Simulation summary

DFT-r2SCAN predicts that Rb2Sc2Bi2Se (space group I4/mmm) has a lattice parameter along the a axis of 5.121 Å, a c-axis lattice parameter of 18.75 Å, a calculated density of 5.118 g/cm3 and a mean nearest-neighbor separation of 2.989 Å.

DFT-r2SCAN predicts that Pd7Ge (space group Fm-3m) has a lattice parameter along the a axis of 7.810 Å, a calculated density of 11.40 g/cm3, a mean nearest-neighbor separation of 2.761 Å, a shortest Ge–neighbor distance in the first coordination shell of 2.761 Å and a distance from germanium to the furthest atom in its first coordination sphere of 2.761 Å.

DFT-r2SCAN predicts that Ta3Ti3WIr5 (space group Cmm2) (pressure: 2.5 GPa) has a lattice parameter along the a axis of 4.230 Å, a unit cell dimension b of 12.73 Å, a c-axis lattice parameter of 6.850 Å, a calculated density of 16.49 g/cm3, a mean nearest-neighbor separation of 2.649 Å and a shortest Ta–neighbor distance in the first coordination shell of 2.735 Å.

DFT-r2SCAN gives Pb2GeMgTe4 (space group Cmmm) (pressure: 2 GPa) a lattice parameter along the a axis of 8.778 Å, a unit cell dimension b of 12.40 Å, a c-axis lattice parameter of 4.405 Å, a calculated density of 7.079 g/cm3, a mean nearest-neighbor separation of 3.086 Å and a shortest Pb–neighbor distance in the first coordination shell of 3.099 Å.

r²SCAN+D3(BJ) predicts that C2N2Se (space group Cmce) (at 8 GPa) has a lattice parameter along the a axis of 8.799 Å, a unit cell dimension b of 6.473 Å, a c-axis lattice parameter of 10.53 Å, a calculated density of 2.903 g/cm3, a mean nearest-neighbor separation of 1.286 Å and a shortest Se–neighbor distance in the first coordination shell of 1.833 Å.

DFT-r2SCAN gives Hf4ScGaN2 (space group P-6m2) (+2% uniaxial strain along [1-100]) a lattice parameter along the a axis of 3.267 Å, a c-axis lattice parameter of 14.56 Å, a calculated density of 10.70 g/cm3, a mean nearest-neighbor separation of 2.432 Å, a shortest Hf–neighbor distance in the first coordination shell of 2.215 Å and a distance from hafnium to the furthest atom in its first coordination sphere of 2.304 Å.

DFT-r2SCAN gives C12H30I4N2 (space group C2/m) (pressure: 1.5 GPa) a lattice parameter along the a axis of 25.34 Å, a c-axis lattice parameter of 5.455 Å, a calculated density of 2.378 g/cm3, a mean nearest-neighbor separation of 1.252 Å, a shortest N–neighbor distance in the first coordination shell of 1.489 Å and a distance from nitrogen to the furthest atom in its first coordination sphere of 1.506 Å. Experimentally, C12H30I4N2 (C2/m) has a = 25.963, b = 7.559, c = 5.826 Å (single crystal, 295 K, single-crystal X-ray diffraction, on the paper's own axes).

DFT-r2SCAN gives ordered InAs0.75Sb0.25 (space group P-4m2) a lattice parameter along the a axis of 4.405 Å, a c-axis lattice parameter of 12.43 Å, a calculated density of 5.547 g/cm3 and a mean nearest-neighbor separation of 2.680 Å.